Computed values

DFT (r2SCAN) run on orthorhombic Ti4Ru3Cu3 (Pnma) finished: cell volume per atom = 13.7 Å^3/atom
DFT (r2SCAN) run on ZnHfO3 (Imma) finished: calculated smallest direct gap = 3.41 eV
DFT (r2SCAN) run on cubic ordered Cs0.25Li0.75Ge (P-43m) finished: cell volume per atom = 32.9 Å^3/atom
r2SCAN+rVV10 run on Al2HfSe5 (P63mc) finished: E_form = -1.19 eV atom⁻¹
DFT (r2SCAN) run on tetragonal Ta2Zn4N (I4122) finished: E_form = -0.25 eV atom⁻¹
DFT (r2SCAN) run on Fe3Pt (P4/mbm) finished: calculated Eg = 0.00 eV
DFT (r2SCAN) run on cubic MoMn (Fd-3m), (221) facet finished: vacuum work function = 4.00 eV
r2SCAN+rVV10 run on ScAlP2 (Pmm2) finished: density = 2.83 g/cm3, energy above the convex hull of competing phases = 52 meV per atom, cohesion energy = 4.93 eV atom⁻¹, DOS(EF) = 0.10 per eV per atom
DFT (r2SCAN) run on rhombohedral AlNb2N3 (R-3m) finished: cell volume per atom = 9.9 Å^3/atom
DFT (r2SCAN) run on monoclinic La3Th4Ga3 (P21/m) (remark: the magnetic order is undecided) finished: unsigned degree of spin polarisation at EF = 12 %, ferromagnetic stabilization energy relative to the lowest competing magnetic order = 0.0 meV per magnetic atom
r2SCAN+rVV10 run on trigonal BBi (P-3m1) finished: density = 8.31 g/cm3, energy above the convex hull of competing phases = 70 meV per atom, cohesion energy = 4.35 eV atom⁻¹, DOS(EF) = 0.07 per eV per atom
r2SCAN+rVV10 run on Au2CmBr5 (P-1) finished: density = 7.50 g/cm3, energy above the convex hull of competing phases = 13 meV per atom, cohesion energy = 3.47 eV atom⁻¹
DFT (r2SCAN) run on Al7O2F17 (C2) finished: shear elastic modulus = 84 GPa, modulus of elasticity = 202 GPa
hybrid DFT (HSE06) run on NaBaAsO4 (P3m1) finished: calculated Eg = 5.62 eV
DFT (r2SCAN) run on CuZn (P213), (111) surface finished: surface energy per unit area = 1.34 J/m²
DFT (r2SCAN) run on tetragonal Ti2CrAl5 (P4/mmm) finished: cell volume per atom = 15.3 Å^3/atom
hybrid DFT (HSE06) run on monoclinic CsCuHfS3 (P21/m) finished: calculated Eg = 1.48 eV [experimental value: CsCuHfS3 (Cmcm): band gap = 1.7 eV (powder, diffuse reflectance)]
DFT (r2SCAN) run on triclinic Zn2WO5 (P-1) finished: total magnetic moment per atom = 0.00 μB/atom
DFT (r2SCAN) run on tetragonal Ti4Cr2InSn (P-4m2) finished: cell volume per atom = 17.4 Å^3/atom
DFT (r2SCAN) run on rhombohedral ZrBe3 (R-3m) finished: E_form = -0.18 eV atom⁻¹
DFT (r2SCAN) run on K2BC3N3 (Fdd2) finished: E_form = -0.29 eV atom⁻¹
hybrid DFT (HSE06) run on NiScRhO5 (P21/c) finished: calculated smallest direct gap = 1.25 eV, density = 5.51 g/cm3
r2SCAN+U+rVV10 run on tetragonal Cs3MnI5 (I4/mcm) finished: cell volume per atom = 46.3 Å^3/atom
DFT (r2SCAN) run on triclinic Sr4SnO5 (P1) finished: total magnetic moment per atom = 0.00 μB/atom